Simulation summary

Calculations on a neutral Ca-on-Y antisite defect (CaY) in CaYAgCu (space group F$\bar{4}$3m) (32 atoms per supercell, pure elements as reference) with DFT (LDA) (remark: doubtful: it includes the strain energy of another functional's geometry) yield an E$_{form}$ of 0.01 eV.
Calculations on zinc blende magnesium telluride with DFT-HSE06 yield a theoretical widest band gap in the vicinity of the Fermi level of 3.299 eV and a theoretical energy of the lowest unoccupied state relative to the highest occupied state of 3.299 eV. Measurements on it find a band gap of 3.6 eV.
With DFT-r2SCAN, we obtain for ordered Ta$_{0.625}$Nb$_{0.375}$ (space group P4/mmm) a ΔE$_f$ of 0.00 eV atom⁻¹.
With DFT-r2SCAN, we obtain for Sn incorporated on the Sb sublattice (SnSb) (site 2 of 3) in Ba$_2$PdCu$_3$Sb$_4$ (space group C222) (substitution level 1/12) a D(E) averaged from about 0.4 eV below to about 0.4 eV above E$_F$ of 0.379 states/eV per atom.
With SevenNet-0 (machine-learned potential), we obtain for PtPd$_3$ (space group P$\bar{6}$m2) a ΔE$_f$ of -0.02 eV atom⁻¹.
Calculations on ordered BaIn$_{2.5}$Al$_{1.5}$ (space group P$\bar{4}$m2) with r2SCAN+D3(BJ) yield a D(E) averaged from about 0.4 eV below to about 0.4 eV above E$_F$ of 0.270 states/eV per atom.
Calculations on Ta4GaTe4Se4 (space group F-43m) with DFT-PBEsol yield a D(E) averaged from about 0.4 eV below to about 0.4 eV above E$_F$ of 0.583 states/eV per atom.
Calculations on Ca$_3$Cu$_4$Ga$_4$ (space group I$\bar{4}$3m) with MACE-MPA-0 (machine-learned potential) (remark: without LO-TO splitting) yield a top zone-centre optical mode of 274 cm^-1.
Calculations on the (101) surface plane of lanthanum tantalate (LaTaO$_4$) (space group I4$_1$/a) (film thickness 9.7 Å) with DFT-HSE06 yield an E$_{vac}$ − E$_{VBM}$ of 6.26 eV.
With r2SCAN+D3(BJ)-ATM, we obtain for TiIrO$_4$ (space group Pmn2$_1$) (remark: doubtful: the average over energy may be far from the value at the Fermi level itself, and can even change the other way) a D(E) averaged from about 0.4 eV below to about 0.4 eV above E$_F$ of 0.311 states/eV per atom.
Calculations on zinc selenide (ZnSe) (space group R$\bar{3}$m) with DFT (LDA) yield an effective mass of electrons of 0.18 m0. When ZnSe (cubic, F-43m) is measured, the electron mass is 0.17 m_e.
Calculations on a neutral Sc vacancy (VSc) (next to 4 Ag and 9 Sc) in Sc$_4$RuAg (space group P4/mmm) (24 atoms per supercell, pure elements as reference) with optPBE-vdW (remark: doubtful: it includes the strain energy of another functional's geometry) yield an E$_{form}$ of 1.25 eV.
Calculations on the (100) surface plane of Rb$_2$CuTaS$_4$ (space group Fddd) (film thickness 6.9 Å) with rev-vdW-DF2 (remark: doubtful: it includes the strain energy of another functional's geometry) yield an E$_{surf}$ of 1.08 J/m2.
Calculations on Se substituting for Ga in alpha-Ga2O3 (space group R-3c) (1 in 16) with DFT-r2SCAN yield a net spin magnetic moment per cell of 1 μB and a largest atomic spin magnetic moment of 0.312 μB.
Calculations on TaNbIn (space group I4mm) with PET-OMAD-S (machine-learned potential) yield a modulus of rigidity (Hill average) of 50.77 GPa, a modulus of elasticity (Hill average) of 136.1 GPa, an elastic stiffness constant C$_{11}$ of 188.3 GPa, an elastic stiffness constant C$_{12}$ of 162.4 GPa, an elastic stiffness constant C$_{13}$ of 97.17 GPa and an elastic stiffness constant C$_{33}$ of 194.4 GPa.
With WC, we obtain for O substituting for F in LaInF6 (space group Fm-3m) (1 in 24) (remark: doubtful: it includes the strain energy of another functional's geometry) an energy of substitution of 4.09 eV.